DFT results

As measured, BiTeI (P3m1) has a highest zone-centre phonon of 150 cm⁻¹ (trigonal layered ambient-pressure phase, single crystal, polarised Raman spectroscopy). revPBE gives trigonal BiTeI (P3m1, no. 156) (remark: it relaxed far from the starting structure; without LO-TO splitting) a highest zone-center phonon of 142 cm⁻¹.
Experimentally, KMgF3 (Pm-3m) has a highest zone-centre phonon of 456.7 cm⁻¹ (single crystal, infrared reflectivity at room temperature). revPBE gives perovskite KMgF3 (Pm-3m) (remark: without LO-TO splitting) a highest zone-center phonon of 379 cm⁻¹.